Computed values

[DFT (PBE)] TiNbSi4 in F222 (remark: doubtful: it includes the strain energy of another functional's geometry): E_f = -0.6 eV/atom
[PBE+D3(BJ)] romarchite (SnO), 2D form, 1 layer: ionization potential = 5.4 eV; vs observed: SnO (P4/nmm): ionisation energy = 4.65 eV (film, p-type, measured in air, photoelectron spectroscopy in air)
[DFT (PBE)] fcc Rh, (001) surface, 7.7 Å film: surface energy = 2.4 J/m2
[DFT (PBEsol)] GaN in Cmc21, point defect O_{N}, under +1.5% of biaxial strain in the (11-20) plane, 1 in 16 (remark: doubtful: it includes the strain energy of another functional's geometry): substitution energy E_sub = -1.0 eV
[DFT (PBE)] hcp Ru in P63/mmc, (0001) surface, 10.7 Å film: work function = 4.9 eV; vs observed: work function = 5.4 eV ((0001) face)
[r2SCAN+rVV10] BaMgSi in P4/nmm, (100) surface, 11.5 Å film: calculated VBM–CBM gap = 0.0 eV
[DFT (PBEsol)] PbSO3 in Pnma, (001) surface, 6.8 Å film: calculated minimum direct band gap = 3.477 eV
[r2SCAN0] Sc2H3P3O9 in P63/m, neutral point defect Vac_{O} (2-fold site), 34-atom cell: calculated largest energy gap near the Fermi level = 5.672 eV, calculated energy gap between occupied and unoccupied states = 5.672 eV
[DFT (PBEsol)] Sb2STe2, neutral point defect Vac_{Sb} (3-fold site) in a sheet, 35-atom cell (remark: doubtful): work function = 5.8 eV
[DFT (PBEsol)] Pd3P2S8 in P-3m1, sheet, 2 layers: ionization potential = 6.3 eV
[PBE+D3(BJ)] Pd5AlI2 in I4/mmm, sheet, 2 layers: DOS near EF (about ±0.2 eV) = 0.435 states/eV per atom
[DFT (PBE)] Sr4CuCoN4 in C2/m, (100) surface, 18.6 Å film (remark: doubtful: it includes the strain energy of another functional's geometry): surface energy = 0.7 J/m2
[DFT (PBE)] InGaO3 in P63/mmc, neutral point defect In_{Ga}, 30-atom cell, from the pure elements: formation enthalpy = 1.1 eV
[RPBE] ordered Ga0.5Al0.5N in P3m1, (11-20) surface, 7.9 Å film: calculated minimum direct band gap = 2.262 eV
[HSE06@PBE] InSe in R3m, 2D form, 2 layers: calculated VBM–CBM gap = 1.7 eV; vs observed: InSe (R3m): optical gap = 2.84 eV (nanostructure, 1 layer, 300 K, Photoluminescence)
[r2SCAN+D3(BJ)] Li2AuAlAs2 in R3m, (11-20) surface, 8.5 Å film (remark: doubtful: it includes the strain energy of another functional's geometry): surface energy = 0.5 J/m2